Within PBE, half-Heusler IrMnSb (F-43m) is found to have a computed band gap of 0.00 eV.
Sr2NCl (R-3m) (+2% biaxial strain in the (0001) plane, other dimensions held) was studied in HSE06@PBE, where its computed band gap equals 3.00 eV.
Hf5ZrN6 (P-3m1, no. 164) was studied in PET-OMat-S (machine-learned potential), where its volume equals 11.7 Å³ per atom.
Within LDA, S (P3121) is found to have a bulk modulus of 23 GPa. Measurements on S (orthorhombic, Fddd) find a bulk modulus of 7.7 GPa.
In2Al3P3As2 (R3m) was studied in PBEsol, where its volume equals 23.3 Å³ per atom.
Pb3SnTi2O9 (Cmmm, no. 65) was studied in r2SCAN, where its computed smallest direct gap equals 2.735 eV.
BaAl2B2O7 (R32, no. 155) was studied in SevenNet-l3i5 (machine-learned potential), where its volume equals 15.3 Å³ per atom.
Within LDA, copper(I) oxide (Pn-3m, no. 224) (-1.5% biaxial strain in the (001) plane) is found to have a computed band gap of 0.55 eV. As measured, unstrained Cu2O (cuprite, Pn-3m) has a band gap of 2.17 eV.
Within PBEsol, In2Al2P3Sb (Pm) is found to have an elastic Debye temperature of 312.2 K.
Within PBE+D3(BJ), In2SeS (P-6m2, no. 187) is found to have a mean electron effective mass of 0.09 electron masses.
YGaN2 (R-3m) (on the lattice of YInN2) was studied in PBE0@PBE, where its computed smallest direct gap equals 2.585 eV.
Within PBEsol, Fe2Co3Pd3 (P4mm, no. 99) (on the lattice of Fe2Co3Ni3) is found to have a mean distance to the nearest neighbour of 2.383 Å and a mean distance from the Pd site to its 12 nearest neighbours of 2.518 Å.
Ge4S3Se (R-3m, no. 166) (at 1.5 GPa) was studied in PBE, where its lattice constant a equals 3.854 Å, its lattice constant c equals 37.74 Å, its density equals 4.778 g/cm³, its mean distance to the nearest neighbour equals 2.715 Å and its mean distance from the Ge site to its 6 nearest neighbours equals 2.725 Å.
tantalum dioxychloride (P4/mmm, no. 123) was studied in PBE, where its density equals 5.461 g/cm³, its mean distance to the nearest neighbour equals 2.082 Å, its lattice constant a equals 3.886 Å, its lattice constant c equals 5.001 Å and its mean distance from the Cl site to its 2 nearest neighbours equals 2.500 Å.
Within PBEsol, Ge2SnN4 (Pm, no. 6) is found to have a computed smallest direct gap of 1.047 eV.
PbCaO2 (P-6m2) was studied in MACE-MPA-0 (machine-learned potential), where its bulk modulus equals 96 GPa.
Within r2SCAN, CuSn4 (Ccce, no. 68) (+2% biaxial strain in the (001) plane) (remark: doubtful) is found to have a density of states within about 0.2 eV of the Fermi level of 0.410 states/eV per atom.
Within r2SCAN, InAlN2 (Cm) (+1.2% biaxial strain in the (100) plane) is found to have a volume of 13.0 Å³ per atom.
Zr2CoCu (Pm, no. 6) was studied in TPSS, where its density of states within about 0.2 eV of the Fermi level equals 0.923 states/eV per atom and its mean Fermi velocity equals 2.243 10⁵ m/s.
CuCo2BiO4 (C2/m, no. 12) (at 20 GPa) was studied in LDA, where its volume equals 10.0 Å³ per atom.
Within PBE, RuCo2NiSi8 (Cm, no. 8) (+0.75% shear strain between [010] and [001]) is found to have a density of states within about 0.4 eV of the Fermi level of 0.364 states/eV per atom, an energy relative to the unstrained cell of 0.153 meV/atom and a shear stress of 0.473 GPa.
Within PET-OMAD-S (machine-learned potential), chalcopyrite copper gallium telluride (I-42d, no. 122) (+0.8% biaxial strain in the (001) plane) is found to have an energy relative to the unstrained cell of 0.657 meV/atom and a mean in-plane stress, positive in tension of 0.485 GPa.
Within PBEsol, γ′-Fe2Ni2N (remark: doubtful: it includes the strain energy of another functional's geometry) is found to have a formation energy of -0.03 eV per atom.
Zr3CN2 (Immm, no. 71) was studied in PBEsol, where its density of states within about 0.2 eV of the Fermi level equals 0.285 states/eV per atom.
Ti7CrN8 (P-3m1, no. 164) was studied in PBEsol, where its net magnetic moment equals 0.11 μB per atom.
Within PBE, Ba2ZnAsBi (Ima2, no. 46) (+2.4% uniaxial strain along [100]) is found to have a longest distance from Bi to its first shell of neighbours of 2.922 Å and a mean transverse strain of -0.416 %.
rhombohedral bismuth was studied in PBE (remark: without LO-TO splitting), where its highest zone-center phonon frequency equals 101 cm⁻¹. In the lab, it shows a highest zone-centre phonon of 100 cm⁻¹ (rhombohedral, inelastic neutron scattering).
Ga4Se3S (P3m1, no. 156) (+1.8% shear strain between [11-20] and [0001]) was studied in optB88-vdW, where its computed band gap equals 0.81 eV.
Within PBEsol, In4P3Sb (P3m1) (remark: doubtful: it includes the strain energy of another functional's geometry) is found to have a formation energy of -0.13 eV per atom.
Within PBEsol, Pb3S2Se (P31m) is found to have a hole mass (harmonic mean over directions) of 0.237 m_e.
YSc2N3 (C2/m) was studied in r2SCAN, where its computed band gap equals 0.41 eV.
Within PBEsol, zirconium disulfide (Fm-3m, no. 225) is found to have a mean Fermi velocity of 3.350 10⁵ m/s.